SnSiGe2 (R3m), -0.5% biaxial strain in the (10-10) plane | PET-OMat-S (machine-learned potential) | cell volume per atom: 25.6 Å^3/atom
cesium rubidium iron oxide (Cs₂RbFeO₃) (P2₁3, no. 198) | PBE+U | cell volume per atom: 27.6 Å^3/atom
AlBP₂ (P6̄m2, no. 187), P = 4.5 GPa | PBEsol+D3(BJ) | cell volume per atom: 13.5 Å^3/atom
titanium tungsten oxide (TiWO₄) (I4̄m2, no. 119), (001) plane strained biaxially by -0.75% | PET-MAD-S 1.6 (machine-learned potential) | cell volume per atom: 11.0 Å^3/atom
anatase TiO2 (I41/amd), started as C2/c | DFT (PBEsol) | cell volume per atom: 11.3 Å^3/atom [experimental value: volume 11.17 Å³/atom (diffraction)]
rhombohedral BiFeO3 (R3c), -2% uniaxial strain along [0001] | DFT (PBEsol) | cell volume per atom: 11.9 Å^3/atom [experimental value: unstrained BiFeO3 (R3c): volume 12.40 Å³/atom (10 K, diffraction)]
Sr2ScNbO6 (P4/mmm) | DFT (PBE) | cell volume per atom: 13.7 Å^3/atom
hafnium carbide (HfC) (P3m1, no. 156) | PET-OMat-S (machine-learned potential) | cell volume per atom: 16.4 Å^3/atom
Li8HfO6 (R-3) | SevenNet-0 (machine-learned potential) | cell volume per atom: 9.1 Å^3/atom
Na₃SbO₄ (P4̄3n, no. 218), (111) plane strained biaxially by +1% | PW91 | cell volume per atom: 16.0 Å^3/atom [experimental value: unstrained Na3SbO4 (P2/c): volume 12.21 Å³/atom (diffraction)]
intermetallic TiW₄ (C2/m, no. 12) | PET-OMat-S (machine-learned potential) | cell volume per atom: 16.1 Å^3/atom
AlScGaInO₆ (R3, no. 146), uniaxial strain ε = -3% along [0001] | DFT (PBE) | cell volume per atom: 10.8 Å^3/atom
Ge₂C₃ (R3m, no. 160) | r2SCAN+rVV10 | cell volume per atom: 11.2 Å^3/atom
Ni₄GeSi₃ (P2₁, no. 4), P = 10 GPa | SevenNet-l3i5 (machine-learned potential) | cell volume per atom: 11.3 Å^3/atom
palladium nickel silicide (PdNiSi₂) (Pmc2₁, no. 26), uniaxial strain ε = -2.4% along [100] | DFT (r2SCAN) | cell volume per atom: 13.3 Å^3/atom
HgCdSTe (P3m1, no. 156), (0001) plane strained biaxially by -0.8% | DFT (PBEsol) | cell volume per atom: 29.4 Å^3/atom
tin tungsten oxide (SnWO₅) (Pmn2₁, no. 31), (010) plane strained biaxially by -1.5% | DFT (r2SCAN) | cell volume per atom: 13.7 Å^3/atom
zinc-blende SiGe, (110) plane strained biaxially by -1.6% | PET-MAD-S 1.6 (machine-learned potential) | cell volume per atom: 20.9 Å^3/atom
Pb3Ge2Si (P3m1) | PET-OMat-S (machine-learned potential) | cell volume per atom: 32.6 Å^3/atom
Hg5Se4Te (I-4m2), +1% uniaxial strain along [100] | MACE-MPA-0 (machine-learned potential) | cell volume per atom: 32.4 Å^3/atom
thallium silver selenide (TlAg₃Se₂) (C2/m, no. 12), (001) plane strained biaxially by -0.8% | DFT (PBE) | cell volume per atom: 24.5 Å^3/atom
SrCaGe₂O₆ (P4/mmm, no. 123) | rigid-ion Morse (force field) | cell volume per atom: 10.9 Å^3/atom
MnLi₂O₂F (Cc, no. 9), (001) plane strained biaxially by +2% | DFT (PBEsol) | cell volume per atom: 9.0 Å^3/atom
SiC (Cm, no. 8) | PET-OMat-S (machine-learned potential) | cell volume per atom: 10.7 Å^3/atom [experimental value: SiC (R3m): volume 10.33 Å³/atom (diffraction)]